BiSbSTe2 (#8) was studied in r2SCAN+rVV10, where its theoretical electronic band gap equals 0.4 eV. As measured, bulk SnO2 (P42/mnm) has a band gap of 3.6 eV (bulk). Within HSE06@PBE, the (0001) face of tin dioxide (#154) (film thickness 8.3 Å) is found to have a theoretical electronic band gap of 3.4 eV. Within SCAN, Sn3Si3Ge2 (P1) is found to have a theoretical electronic band gap of 0.0 eV. Experiment gives Mg0.5Zn0.5O (alloy) a band gap of 4.5 eV (film). The (010) surface of MgZnO2 (Cm) (8.2 Å film) was studied in PBE+D3, where its theoretical electronic band gap equals 2.1 eV. Within HSE06, ordered Ta0.5Nb0.5Te4 (#89) is found to have a theoretical electronic band gap of 0.0 eV. Within HSE06@PBE, Zn2SeS (P-4m2) is found to have a theoretical electronic band gap of 2.9 eV. In experiments on bulk Ni4Mo (I4/m), the band gap is 0 eV (metallic, no gap). Within PBEsol, the (110) face of D1a Ni4Mo (film thickness 12.2 Å) is found to have a theoretical electronic band gap of 0.0 eV. Mg2GeSiN4 (#7) was studied in HSE06@PBE, where its theoretical electronic band gap equals 4.8 eV. As measured, WS2 (R3m) has a band gap of 2.38 eV (nanostructure, 1 layer, 295 K, scanning tunnelling spectroscopy). Within SCAN, a free-standing 2D crystal of 3R-tungsten disulfide (2L) is found to have a theoretical electronic band gap of 1.5 eV. Within WC, the (100) surface of Mn2Fe2Co (C2/m) (11.5 Å film) is found to have a theoretical electronic band gap of 0.0 eV. Within r2SCAN, the (010) face of In5P2AsSb2 (#8) (film thickness 8.7 Å) is found to have a theoretical electronic band gap of 1.3 eV. Experimentally, bulk MoP2 (orthorhombic Cmc21) has a band gap of 0 eV (metallic, no gap). Within PBE, the (100) surface of MoP2 (C2/m) (11.1 Å film) is found to have a theoretical electronic band gap of 0.0 eV. Experiment gives GaSe (R3m) a band gap of 2.3 eV (film, doped, 3 layers, 77 K, Scanning tunnelling spectroscopy). Within HSE06@PBE, a sheet of gamma-GaSe (R3m) (2 layers) is found to have a theoretical electronic band gap of 2.2 eV. Within r2SCAN+rVV10, a free-standing 2D crystal of CdCaI4 (#10) (2L) is found to have a theoretical electronic band gap of 2.8 eV. A sheet of SnBiSbTe4 (R3m) (1 layer) was studied in LDA, where its theoretical electronic band gap equals 0.7 eV. Within GW (G₀W₀@PBE), AlGaAsSb (#25) is found to have a theoretical electronic band gap of 0.8 eV. Within HSE03, the (111) surface of antifluorite Li2S (Fm-3m) (9.9 Å film) is found to have a theoretical electronic band gap of 4.2 eV. When bulk PtCu3 (disordered fcc (A1), Fm-3m) is measured, the band gap is 0 eV (metallic, no gap). Within LDA, the (100) surface of PtCu3 (P2/m) (12.6 Å film) is found to have a theoretical electronic band gap of 0.0 eV. Experiment gives WSSe (P3m1) an optical gap of 1.89 eV (film, 1 layer, 4 K, reflectance contrast and photoluminescence). A free-standing 2D crystal of WSSe (#164) (3L) was studied in PBE0@PBE, where its theoretical electronic band gap equals 2.0 eV. Within r2SCAN, a slab cut parallel to the (0001) plane of titanium (approximately 12 Å thick, with Al on the outermost Ti sites) is found to have a theoretical electronic band gap of 0.0 eV. Within HSEsol, the (010) face of Sn2Sb2Te5 (#8) (film thickness 9.3 Å) is found to have a theoretical electronic band gap of 0.0 eV. Within r2SCAN+D3(BJ), a free-standing 2D crystal of ordered Sb2Se0.5Te2.5 (#10) (2L) is found to have a theoretical electronic band gap of 0.6 eV. In experiments on bulk BAs (cubic (zinc blende), F-43m), the band gap is 1.82 eV (single crystal, 300 K, UV-visible absorption). Within HSE06, a sheet of BAs (P63/mmc) (3 layers) is found to have a theoretical electronic band gap of 0.4 eV. Within HSE06@PBE, the (010) face of ZnHgBeTe3 (#8) (film thickness 4.3 Å) is found to have a theoretical electronic band gap of 2.7 eV. Experiment gives SnSSe (alloy, P-3m1) a band gap of 1.59 eV (nanostructure, diffuse reflectance). A free-standing 2D crystal of Janus SnSSe (3L) was studied in r2SCAN+D3(BJ), where its theoretical electronic band gap equals 0.9 eV. A slab cut parallel to the (110) plane of BPC2 (film thickness ca. 11 Å, Miller indices {112} in the underlying tetragonal lattice, In substitution at the outermost B positions) was studied in HSE06@PBE, where its theoretical electronic band gap equals 0.7 eV. In the lab, bulk MnP (Pnma) shows a band gap of 0 eV (a metal, no gap). Within PBEsol, the (001) face of B31 manganese phosphide (film thickness 11.7 Å) is found to have a theoretical electronic band gap of 0.0 eV. A free-standing 2D crystal of SnGeSb4Te4Se4 was studied in HSE06, where its theoretical electronic band gap equals 0.5 eV. B2NP (#156) was studied in PBEsol0, where its theoretical electronic band gap equals 1.8 eV. The (11-20) face of AlGaNP (#156) (film thickness 7.0 Å) was studied in r2SCAN, where its theoretical electronic band gap equals 1.6 eV. Within PBE, a slab cut parallel to the (001) plane of Co3Fe (parent-cubic {111} orientation, with a thickness of about 8 Å) is found to have a theoretical electronic band gap of 0.0 eV. GeSi3 (R3m) was studied in BLYP, where its theoretical electronic band gap equals 0.8 eV.